Calculated properties

Formula & Space group & System & Theory & Remark & Result & experiment \\
\hline
L10 manganese aluminum & - & - & DFT-LDA & - & average DOS within approximately ±0.2 eV of the Fermi level 0.516 states/eV per atom; mean magnitude of the group velocity on the Fermi surface 4.814 10⁵ m/s; spin polarization near the Fermi level -39.35 %; Voigt–Reuss–Hill shear modulus 92.84 GPa; Young's modulus (Voigt–Reuss–Hill average) 232.0 GPa; elastic modulus C$_{11}$ 332.0 GPa & - \\
Mo4Se7S & - & sheet, +1% biaxial strain in its plane & CHGNet 0.3.0 (machine-learned potential) & - & strain energy E$_{s}$ 2.542 meV per atom; mean normal membrane stress (tension positive) 1.190 N/m & - \\
SnSi5C6 & P3m1 & +3% uniaxial strain along [11-20], other dimensions held & HSE06@PBE & - & theoretical band-gap energy 1.41 eV & - \\
AlB7P8 & P-6m2 & at 6 GPa & PET-MAD-S 1.6+D3(BJ) (machine-learned potential) & - & V/N 14.5 Å^3/atom & - \\
HfBi$_{2}$PbO$_{6}$ & Pmm2 & - & HSE & - & theoretical band-gap energy 2.00 eV & - \\
V$_{2}$TaNbO$_{8}$ & Pm & under biaxial strain of +0.5% in the (001) plane & GGA-PBE & - & V/N 11.4 Å^3/atom & - \\
Ga$_{2}$InP$_{3}$ & P3m1 & uniaxial strain ∥ [0001]: -3% & GLLB-SC & - & theoretical lowest direct bandgap 1.744 eV & - \\
Sn$_{4}$NiCo & P4/mmm & - & GGA-PBEsol & - & ΔE$_{f}$ -0.20 eV per atom & - \\
PtMnAs & F-43m & opposite spins on successive (001) layers & GGA-PBEsol & - & average DOS within approximately ±0.4 eV of the Fermi level 0.485 states/eV per atom; max. atomic spin moment m$_{s}$ 3.797 Bohr magnetons; total energy relative to the ferromagnetically initialized calculation 135.8 meV per Mn atom & - \\
STO (SrTiO$_{3}$) & R3m & fixed BaTiO$_{3}$ cell & GW (G0W0@LDA) & - & theoretical lowest direct bandgap 4.743 eV & unstrained SrTiO3 (Pm-3m): smallest direct gap 3.85 eV (spectroscopic ellipsometry at room temperature) \\
Zr$_{2}$Hf$_{4}$C$_{3}$N$_{3}$ & Cm & under biaxial strain of +2.4% in the (010) plane & GGA-PBE & - & average DOS within approximately ±0.4 eV of the Fermi level 0.240 states/eV per atom; strain energy E$_{s}$ 22.25 meV per atom; average of the two in-plane principal stresses (tension taken as positive) 11.50 GPa & - \\
In$_{4}$ZnCdO$_{8}$ & F-43m & - & GGA-PBEsol & doubtful & harmonic mean of the directional hole effective masses 3.624 m_e & - \\
zirconium orthosilicate (ZrSiO$_{4}$) & R-3m & - & SevenNet-0+D3(BJ) (machine-learned potential) & - & ΔE$_{f}$ -2.77 eV per atom & ZrSiO4 (zircon, I41/amd): formation enthalpy -2033.4 kJ/mol \\
MnMgTe$_{2}$ & P3m1 & - & rSCAN & not the ground state & max. atomic spin moment m$_{s}$ 4.409 Bohr magnetons & - \\
AlGaAsSb & R3m & - & GGA-PBE & - & frequency of the lowest Γ-point optical mode (negative values denote imaginary frequencies) 47.61 cm⁻¹ & - \\
AlBN$_{2}$ & P3m1 & - & HSE03 & - & theoretical band-gap energy 5.27 eV & - \\
Ga4Al2P3As3 & P3m1 & - & PET-OMat-S+D3(BJ) (machine-learned potential) & - & ΔE$_{f}$ -0.38 eV per atom & - \\
ZnO & - & sheet, +0.75% biaxial strain in its plane & GGA-PBEsol & - & strain energy E$_{s}$ 1.824 meV per atom; mean normal membrane stress (tension positive) 1.357 N/m & - \\
tantala (Ta$_{2}$O$_{5}$) & I4/mmm & - & HSE06@PBE & - & theoretical lowest direct bandgap 3.436 eV & Ta2O5 (Amm2): band gap 4.0 eV (powder, diffuse reflectance) \\
GdYGe2 & Amm2 & -0.5% biaxial strain in the (100) plane & PET-OMat-S (machine-learned potential) & - & V/N 23.3 Å^3/atom & - \\
WMo3S3Se5 & P3m1 & +3% shear strain between [0001] and [1-100] & GFN1-xTB (tight binding) & doubtful: it relaxed to a cell whose proportions differ from the given one's by over 8% & strain energy E$_{s}$ 0.427 meV per atom; shearing stress (τ) 0.228 GPa & - \\
magnesium tantalate (MgTa$_{2}$O$_{6}$) & P4$_{2}$/mnm & uniaxial strain ∥ [001]: +1.2% & GGA-PBEsol & - & V/N 11.5 Å^3/atom & unstrained MgTa2O6 (P42/mnm): volume 11.38 Å³/atom (diffraction) \\
SnCuIn$_{2}$ & Pm & - & GGA-PBEsol & - & V/N 21.6 Å^3/atom & - \\
α-silicon nitride & P31c & - & GGA-PBE & - & unit-cell parameter a 7.809 Å; c-axis lattice parameter 5.660 Å; volumetric mass density 3.117 g/cc; mean nearest-neighbour (NN) spacing 1.739 Å; shortest interatomic distance involving Si 1.733 Å & a = 7.75, c = 5.618 Å (α), density 3184 kg/m³ (α) \\
SnMg$_{2}$Br$_{6}$ & - & two-dimensional crystal, under an in-plane biaxial strain of -0.8% & PET-OMat-S (machine-learned potential) & - & strain energy E$_{s}$ 0.650 meV per atom; mean normal membrane stress (tension positive) -0.278 N/m & - \\
cobalt rhodite (CoRh$_{2}$O$_{4}$) & Fd-3m & - & GGA-PBEsol & - & total magnetic moment per atom 0.00 Bohr magnetons per atom & - \\
Co$_{4}$B$_{3}$ & C2/c & under 10 GPa pressure & r²SCAN & - & total magnetic moment per atom 0.44 Bohr magnetons per atom & - \\
Ta2NbRu3 & P4/mmm & -3% biaxial strain in the (001) plane & GGA-PBE & - & unit-cell parameter a 2.981 Å; c-axis lattice parameter 10.58 Å; volumetric mass density 13.39 g/cc; mean nearest-neighbour (NN) spacing 2.714 Å; shortest Nb–X distance (X in the first shell) 2.827 Å; maximum distance from Nb to its first-shell neighbors 3.536 Å & - \\
Nb$_{2}$LiNaO$_{6}$ & R3 & under 1.5 GPa pressure & GGA-PBE & - & V/N 11.8 Å^3/atom & - \\
Ni$_{3}$IrSi$_{4}$ & Pm & under biaxial strain of -1.5% in the (010) plane & SevenNet-0 (machine-learned potential) & - & V/N 12.7 Å^3/atom & - \\
CsCl-type cesium bromide & - & - & GW (G0W0@PBE) & - & theoretical band-gap energy 6.59 eV & band gap 7.3 eV \\
MnCaS$_{3}$ & P6$_{3}$mc & fixed SrMnS$_{3}$ cell & DFT-LDA & doubtful & average DOS within approximately ±0.2 eV of the Fermi level 0.195 states/eV per atom; spin polarization near the Fermi level -23.82 % & - \\